Simulation summary

Formula; Space group; System; Theory; Remark; Result; experimental value
tetragonal Nb2RuPt; P4/mmm; -; r2SCAN+rVV10; -; average electron speed at the Fermi level 4.548 10⁵ m/s; -
trigonal InGa3Se3S; P3m1; -; r2SCAN+rVV10; -; conduction-band effective mass 0.15 m_0; -
tetragonal La2MnCoSi2; P-4m2; -; GGA-PBE; -; total magnetic moment per atom 0.2 μB per atom; -
Hf3CN2; C2/m; C2/m order with 39% unlike pairs; SCAN; doubtful: it includes the strain energy of another functional's geometry; formation enthalpy -1.7 eV per atom; -
monoclinic Si11C; Cm; strained +3% in shear between [010] and [001]; GFN1-xTB (tight binding); -; "electronic DOS in a window of about ±0.4 eV centered on the Fermi energy 0.113 states/eV per atom; E(ε) − E(0) 1.248 meV per atom; stress in shear 0.877 GPa"; -
Ni4Al3Sn; Im-3m; -; PET-OMat-S (machine-learned potential); -; formation enthalpy -0.4 eV per atom; -
potarite (PdHg); -; -; GGA-PBEsol; -; bulk modulus B0 147 GPa; -
Co2HfSi2; I4/mmm; +1.6% biaxial strain in the (001) plane; GGA-PBEsol; -; "a-axis lattice constant 3.758 Å; c 9.427 Å; theoretical density 8.796 g/cc; average distance from each atom to its closest neighbor 2.364 Å; minimum first-shell coordination distance d_min of Hf 2.897 Å; largest Hf–ligand distance in the first coordination shell 3.014 Å"; -
orthorhombic Cd2GeZnO4; Amm2; under 6 GPa pressure; PBE+D3(BJ); -; "a-axis lattice constant 4.190 Å; lattice constant b 6.942 Å; c 6.691 Å; theoretical density 7.284 g/cc; average distance from each atom to its closest neighbor 2.053 Å"; -
tetragonal Cs2Sn2Cl3I3; P-4m2; -; GGA-PBE; -; formation enthalpy -1.2 eV per atom; -
MnP-type PtGe; Pnma; -; r²SCAN; -; electronic DOS in a window of about ±0.2 eV centered on the Fermi energy 0.218 states/eV per atom; -
trigonal Bi3Te2O; P-3m1; -; PBE+D3(BJ); -; formation enthalpy -0.3 eV per atom; -
alpha-NiS; -; (0001)-plane biaxial strain: +3.6%, cell clamped out of plane; LDA; -; "electronic DOS in a window of about ±0.2 eV centered on the Fermi energy 0.706 states/eV per atom; average electron speed at the Fermi level 3.489 10⁵ m/s; E(ε) − E(0) 36.09 meV per atom; average in-plane stress (tensile positive) 11.89 GPa"; -
trigonal WMoS2Se2; P3m1; uniaxial [11-20] strain of +1%; LDA; doubtful; conduction-band effective mass 0.52 m_0; -
Ta2WTiO8; Pm; -; CHGNet 0.3.0 (machine-learned potential); doubtful: it relaxed to a cell whose proportions differ from the given one's by over 8%; cell volume per atom 12 Å³/atom; -
ferrite (Fe); -; -; MACE-MPA-0 (machine-learned potential); -; "G_Hill 98.90 GPa; polycrystalline Young's modulus (Hill) 255.5 GPa; C11 292.3 GPa; C12 160.6 GPa; C44 129.8 GPa"; shear modulus 81 GPa (298 K), Young's modulus 211 GPa (bcc), C11 226 GPa (α, 298 K), C12 146.5 GPa (bcc, extrapolated to 0 K), C44 117.83 GPa (single crystal, 300 K)
Ti2Ru4RhAl3; P4mm; -; GGA-PBEsol; -; calculated bandgap 0.0 eV; -
rhombohedral BaAl2PbO6; R32; -; GGA-PBE; -; formation enthalpy -2.2 eV per atom; -
rhombohedral In2B3PSb4; R3m; -; rSCAN; -; electronic DOS in a window of about ±0.2 eV centered on the Fermi energy 0.320 states/eV per atom; -
hexagonal CdS; P6_3mc; in the unit cell of CdSe; HSE06@PBE; -; calculated bandgap 1.8 eV; unstrained CdS (greenockite, P63mc): band gap 2.4 eV
HfZrSi2O8; I-4; +2% uniaxial strain along [001]; GGA-PBEsol; -; cell volume per atom 10 Å³/atom; -
tetragonal WSi2; I4/mmm; uniaxially strained by +2% along [001], zero transverse strain; LDA (VWN); -; electronic DOS in a window of about ±0.2 eV centered on the Fermi energy 0.107 states/eV per atom; -
orthorhombic SiO2; Pna2_1; uniaxially strained by -2.25% along [001], zero transverse strain; GLLB-SC; -; calculated direct band gap 9.992 eV; unstrained SiO2 (P42/mnm): optical gap 8.75 eV (single crystal, 290 K, optical absorption threshold)
cattierite (CoS2); -; -; GGA-PBEsol; -; "electronic DOS in a window of about ±0.4 eV centered on the Fermi energy 0.576 states/eV per atom; spin polarization near EF 23.31 %; largest atomic spin magnetic moment 0.706 Bohr magnetons"; ordered moment 0.882 μB (pyrite type, single crystal, for Co, 20 K, unpolarised neutron diffraction)